- GeSb2Se2Te2 (R3m), sheet, 1 layer: optB88-vdW (remark: doubtful) ionization potential 5.09 eV
- WS2 (P63/mmc), sheet, 3 layers: vdW-DF ionization potential 5.56 eV [expt.: WS2 (R3m): ionisation energy 5.74 eV (film, 1 layer)]
- tetragonal GeO$_{2}$(110) surface, film thickness 6.3 Å: revPBE+D3 ionization potential 7.87 eV
- β-InSe (P6$_{3}$/mmc), sheet, 1 ML: r²SCAN+rVV10 ionization potential 6.27 eV
- B3Al2As5 (C2), (100) surface, 16.5 Å film: HSE06@PBE ionization potential 4.92 eV
- TiHfS$_{4}$ (C2/c), sheet, 1 ML: DFT (r2SCAN) ionization potential 6.41 eV
- GaInSe$_{2}$ (P3m1), sheet, 1 ML: DFT (r2SCAN) (remark: doubtful) ionization potential 6.13 eV
- SnGeS$_{2}$, sheet: rSCAN (remark: doubtful: it relaxed to a cell whose proportions differ from the given one's by over 8%) ionization potential 5.13 eV
- Ga$_{2}$AlAs$_{3}$(010) surface (Cmc2$_{1}$), film thickness 3.5 Å: HSE06@PBE ionization potential 5.87 eV
- SnTiSr$_{2}$O$_{6}$(100) surface (I4/m), film thickness 11.2 Å: DFT-LDA ionization potential 6.59 eV
- FeB$_{2}$(100) surface (Pnma), film thickness 4.8 Å: DFT (r2SCAN) ionization potential 5.32 eV
- Sb$_{2}$Te$_{3}$ (Pnma), sheet, 2-layer: HSE06@PBE ionization potential 4.73 eV
- Ga$_{5}$NP$_{3}$As(100) surface (Imm2), film thickness 7.5 Å: DFT (PBEsol) ionization potential 4.95 eV
- Al$_{4}$GeO$_{8}$(001) surface (C2/m), film thickness 7.6 Å: vdW-DF-cx ionization potential 6.72 eV
- wurtzite CdS(10$\bar{1}$0) surface (P6$_{3}$mc), film thickness 7.3 Å: PBE+D3 ionization potential 5.96 eV [expt.: CdS (P63mc): ionisation energy 7.26 eV (photoemission)]
- GaAl2As3 (I-4m2), (100) surface, 8.0 Å film: DFT-LDA ionization potential 5.29 eV
- ZrHfSe$_{4}$ (C2/m), sheet, 1 ML: rev-vdW-DF2 ionization potential 5.71 eV
- BiNaTe$_{2}$(11$\bar{2}$0) surface (R3m), film thickness 7.9 Å: DFT (PBEsol) ionization potential 4.95 eV
- ZrSSe (P3m1), sheet, 1 ML: PBE+D3(BJ) ionization potential 5.80 eV
- Si$_{2}$N$_{2}$O, (110) film, ~9 Å thick, outermost N replaced by Sb: HSE06@PBE ionization potential 5.33 eV
- AlGaAs$_{2}$(100) surface (Pmn2$_{1}$), film thickness 8.1 Å: PW91 ionization potential 5.41 eV
- β-HfNI, sheet, 3-layer: PBE+D3(BJ) ionization potential 4.95 eV
- SnGeSe$_{4}$ (P2/m), sheet, 2-layer: vdW-DF-cx ionization potential 5.92 eV
- Ga3PAsSb (P3m1), (11-20) surface, 6.1 Å film: PBEsol+D3 ionization potential 4.96 eV
- HfNCl (Pmmn), sheet, 1 layer: HSE03 ionization potential 6.76 eV
- 2H-SnS$_{2}$, sheet, 2-layer: rev-vdW-DF2 ionization potential 6.90 eV [expt.: SnS2 (P-3m1): ionisation energy 6.54 eV]
- MoWS$_{4}$, neutral Mo vacancy (VMo) in a sheet, 36-atom simulation cell: DFT (PBE) ionization potential 5.65 eV
- alpha-cristobalite-like CO$_{2}$(100) surface, film thickness 4.0 Å: DFT (PBEsol) ionization potential 8.09 eV
- karrooite (Ti$_{2}$MgO$_{5}$) (Cmcm), (010) surface, film thickness 9.8 Å: DFT (PBEsol) ionization potential 7.63 eV
- zinc-blende AlAs(110) surface (F$\bar{4}$3m), film thickness 4.1 Å: PBE+D3(BJ) ionization potential 5.56 eV [expt.: AlAs (F-43m): ionisation energy 6 eV]
- AlGaN$_{2}$(11$\bar{2}$0) surface (P3m1), film thickness 6.3 Å: PBE+D3 ionization potential 5.83 eV
- ZnCl$_{2}$ (P4$_{2}$/nmc), sheet, 3-layer: vdW-DF-cx ionization potential 7.70 eV